crystal, symmetry, expt., theory, remark, result
PrNpO4, R-3m, -, r2SCAN, 4f levels left out, calculated lowest direct bandgap 0.68 eV
Al6Ge5, R-3c, -, HSE06, -, calculated lowest direct bandgap 1.12 eV; calculated E_g^SOC 0.78 eV
RbNa2PuF6, R3, -, r2SCAN+U, -, calculated lowest direct bandgap 2.15 eV; calculated E_g^SOC 1.94 eV
gallium(III) sulfide, I41md, "Ga2S3 (Cc): band gap = 3.2 eV; Ga2S3 (monoclinic, Cc): band gap = 3.05 eV (single crystal, 300 K, thermoreflectance)", GW (G0W0 from r2SCAN), -, calculated lowest direct bandgap 4.29 eV; QP weight at the VBM 0.78; quasiparticle weight at the conduction band minimum 0.81; calculated E_g^SOC 4.28 eV; calculated minimum direct band gap with spin-orbit coupling 4.28 eV
Ba3LaBiS6, R-3c, -, HSE06, -, calculated lowest direct bandgap 2.80 eV; calculated E_g^SOC 2.56 eV; calculated minimum direct band gap with spin-orbit coupling 2.56 eV
Na8OI3Br3, R-3m, -, HSE06, -, calculated lowest direct bandgap 3.92 eV; calculated E_g^SOC 3.86 eV; calculated minimum direct band gap with spin-orbit coupling 3.86 eV
CuCoF4, I4/mcm, -, HSE06, -, calculated lowest direct bandgap 5.16 eV
BaAc2BeS5, I4/mcm, -, HSE06, -, calculated lowest direct bandgap 3.19 eV; calculated E_g^SOC 3.03 eV; calculated minimum direct band gap with spin-orbit coupling 3.12 eV
Ra2AcOsO6, Fm-3m, -, HSE06, -, calculated lowest direct bandgap 2.31 eV
NbOIBr2, C2, -, HSE06, -, calculated lowest direct bandgap 1.98 eV; calculated E_g^SOC 1.86 eV; calculated minimum direct band gap with spin-orbit coupling 1.87 eV
CaSc2S4, Pnma, -, HSE06, -, calculated lowest direct bandgap 2.26 eV; calculated E_g^SOC 2.25 eV
Fr4PoS, P4/mmm, -, HSE06, -, calculated lowest direct bandgap 1.84 eV; calculated E_g^SOC 1.42 eV; calculated minimum direct band gap with spin-orbit coupling 1.42 eV
KSr(BH4)3, Pna21, -, HSE06, -, calculated lowest direct bandgap 7.42 eV; calculated E_g^SOC 7.42 eV
cubic perovskite KMnF3, Pm-3m, -, GW (G0W0 from r2SCAN), -, calculated lowest direct bandgap 6.41 eV; calculated E_g^SOC 6.39 eV; QP weight at the VBM 0.76; quasiparticle weight at the conduction band minimum 0.88
Sr5(BO3)3Cl, C2221, -, r2SCAN, -, calculated lowest direct bandgap 4.70 eV
CaAs2P, P-1, -, HSE06, -, calculated lowest direct bandgap 0.26 eV; calculated E_g^SOC 0.26 eV; calculated minimum direct band gap with spin-orbit coupling 0.26 eV
Ra2Cu2PuSe5, C2/m, -, HSE06, -, calculated lowest direct bandgap 0.31 eV
strontium molybdate(IV), P-1, -, HSE06, -, calculated lowest direct bandgap 1.25 eV
Ag2SnF8, C2/m, -, HSE06, -, calculated lowest direct bandgap 2.71 eV; calculated E_g^SOC 2.58 eV
Rb3OsO4(OH)2, P21/m, -, HSE06, -, calculated lowest direct bandgap 2.13 eV
Li3AcP2, P-3m1, -, HSE06, -, calculated lowest direct bandgap 1.56 eV; calculated E_g^SOC 1.24 eV; calculated minimum direct band gap with spin-orbit coupling 1.46 eV
K(O2)4, P1, -, HSE06, -, calculated lowest direct bandgap 0.84 eV
K3NaCu2F9, P-3m1, -, HSE06, -, calculated lowest direct bandgap 1.08 eV
C20H15NO3, P-1, -, r2SCAN+rVV10, -, calculated lowest direct bandgap 2.20 eV